Computed values

Crystal, Space group, Case, Functional, Remark, Result, observed
mercury zinc telluride HgZnTe2, P6_3mc, -, r²SCAN, -, calculated largest gap near EF 0.382 eV; calculated HOMO-LUMO energy gap ΔEHL 0.382 eV, -
WMoSe4, Pmma, "sheet, 4 layers", optB88-vdW, -, cleavage energy 0.4 J m-2, -
yttrium cobalt boride YCo3B2, P6/mmm, -, SCAN, -, "near-Fermi-level density of states (DOS, window half-width ≈ 0.4 eV) 0.523 states/eV per atom", -
NbTaNaKO6, F-43m, -, SevenNet-l3i5+D3(BJ) (machine-learned potential), -, mean atomic volume 13 A^3/atom, -
BiAgOCl2, Cmcm, "2D sheet, 1 monolayer", rev-vdW-DF2, -, ionization energy 5.0 eV, -
platinum silicide Pt2Si, Fmmm, "neutral vacant Si site (VSi), in-plane strain: +1.2% biaxial, plane: (110), cell size: 24 atoms, μ_Pt at the Pt-rich limit", SevenNet-0 (machine-learned potential), -, formation enthalpy 0.6 eV, -
indium aluminum phosphide In4AlP5, R3m, "(11-20) surface, 8.2 Å thick film", GGA-PBEsol, -, calculated bandgap 1.3 eV, "Al0.2In0.8P (P63mc): band gap 1.8 eV (nanostructure, 300 K, broad cathodoluminescence peak assigned to the shell)"
SnGeSe2, Pmc2_1, "2D sheet, 2-layer-thick film", rev-vdW-DF2, doubtful, electron affinity χ 4.2 eV, -
WSSe, R3m, "sheet, 1 layer", LDA, doubtful, electron affinity χ 4.2 eV, -
niobium titanium carbide NbTi3C4, Pmmm, "Si dopant on a C site (SiC) (site 3 of 3), 1/16 substitution", GGA-PBEsol, -, energy of substitution 3.2 eV, -
1T-HfS2, -, -, optB86b-vdW, -, calculated bandgap 1.0 eV, "band gap 2.06 eV (20 K, transmittance and thermoreflectance)"
cubic SrF2, Fm-3m, "(110) surface, 8.2 Å film", GGA-PBEsol, -, electron affinity χ 0.9 eV, -
tin lead sulfide SnPb3S4, Pm-3m, -, SevenNet-0 (machine-learned potential), -, bulk modulus K 50 GPa, -
Hg2SSe(11-20) surface, P3m1, 8.5 Å thick film, GGA-PBEsol, -, electron affinity χ 4.7 eV, -
SnPbSe2, P4/mmm, -, GGA-PBEsol, -, maximum zone-centre vibrational frequency of the computational cell 104.6 cm-1, -
Sn2Pb3S3Se2, Cm, "neutral Sn antisite on the Se site (SnSe) (site 1 of 2), 30-atom host supercell, chemical potentials taken from the elemental phases", LDA, doubtful: it includes the strain energy of another functional's geometry, formation enthalpy 2.4 eV, -
3R-WS2, R3m, "sheet, 2 layers", vdW-DF-cx, doubtful, electron affinity χ 4.0 eV, -
α-V2O5, -, "2D sheet, 2-layer-thick film", r2SCAN+D3(BJ), -, electron affinity χ 6.9 eV, V2O5 (Pmmn): electron affinity 6.46 eV
WMoS3Te, -, "Ta substituting for W in a sheet, 25% Ta", HSE, "doubtful: the moment doesn't fit the electron count, so bands are partly filled on this k-mesh", calculated largest gap near EF 1.397 eV; calculated HOMO-LUMO energy gap ΔEHL 0.000 eV; total spin moment per cell 0.500 μB; max. atomic spin moment ms 0.148 μB, -
ScGeSbTe4, R3m, "2D sheet, 1 monolayer", LDA+SOC, "doubtful: the k-points may have missed a band edge, or a crossing of bands", calculated Eg (direct) 0.230 eV, -
willemite-II Si3N4, I-43d, -, BLYP, -, calculated bandgap 4.1 eV, Si3N4 (amorphous): band gap 5.0 eV (stoichiometric)
PbSO3, P21/m, "(010) surface, 8.0 Å film", HSE06@PBE, -, electron affinity χ 3.1 eV, -
graphite (C), P63/mmc, "sheet, 5 layers", GGA-PBEsol, doubtful, workfunction 4.4 eV, "C (graphene, P63/mmc): work function 4.39 eV (monolayer, threshold X-PEEM)"
gamma-Ge3N4, Fd-3m, -, GGA-PBEsol, -, lattice constant a 8.233 Å; crystal density 6.521 g/cm³; mean distance to the closest neighbouring atom 1.925 Å; Ge–neighbour distance averaged over the 4 closest atoms 1.962 Å, "a = 8.213 Å (γ, spinel), density 6.57 g/cm³ (γ, spinel)"